First-principles data

formula & space group & case & method & remark & highest phonon wavenumber at q = 0 (without LO–TO splitting) [cm⁻¹] & observed \\
\hline
galena (PbS) & Fm-3m & ε_[110] = +3%, uniaxial & LDA & without LO-TO splitting & 95 & unstrained PbS (Fm-3m): highest zone-centre phonon 65 cm⁻¹ (at 300 K) \\
Al₃InN₂As₂ & P3m1 & - & HSE06 & without LO-TO splitting & 729 & - \\
alpha-Ti & P6₃/mmc & - & r²SCAN & doubtful: differences from other cells or methods may come from unequal k-meshes, smearings or other settings; without LO-TO splitting & 170 & - \\
Co₃Ru₃MoTi & P-4m2 & - & SevenNet-0 (machine-learned potential) & without LO-TO splitting & 252 & - \\
alpha-quartz SiO₂ & P3₂21 & at 1.5 gigapascals & r²SCAN & without LO-TO splitting & 1162 & SiO2 (P3221) at ambient pressure: highest zone-centre phonon 1157 cm⁻¹ (1.5 K, infrared reflectivity fit) \\
Ga₃AlPt₄Ge₄ & P-43m & ε_[001] = -2%, uniaxial & CHGNet 0.3.0 (machine-learned potential) & without LO-TO splitting & 166 & - \\
SC16 GaAs & - & +1.5% (111) biaxial strain & PBEsol & doubtful: differences from other cells or methods may come from unequal k-meshes, smearings or other settings; without LO-TO splitting & 244 & unstrained GaAs (F-43m): highest zone-centre phonon 268.2 cm⁻¹ (far-infrared ellipsometry) \\
ZnAg₂SiTe₄ & I-4 & constrained to the Ag₂ZnTiTe₄ lattice & PBEsol & without LO-TO splitting & 323 & - \\
Al₃CuNiLiY₃ & P-6 & - & PET-OMat-S (machine-learned potential) & without LO-TO splitting & 387 & - \\
AgNiY₂ & Amm2 & - & MACE-MPA-0 (machine-learned potential) & without LO-TO splitting & 167 & - \\
CuPt₂Co & P4/mmm & - & r²SCAN & without LO-TO splitting & 253 & - \\
AlWO₄ & C2/m & +2% (001) biaxial strain & HSE06 & without LO-TO splitting & 888 & - \\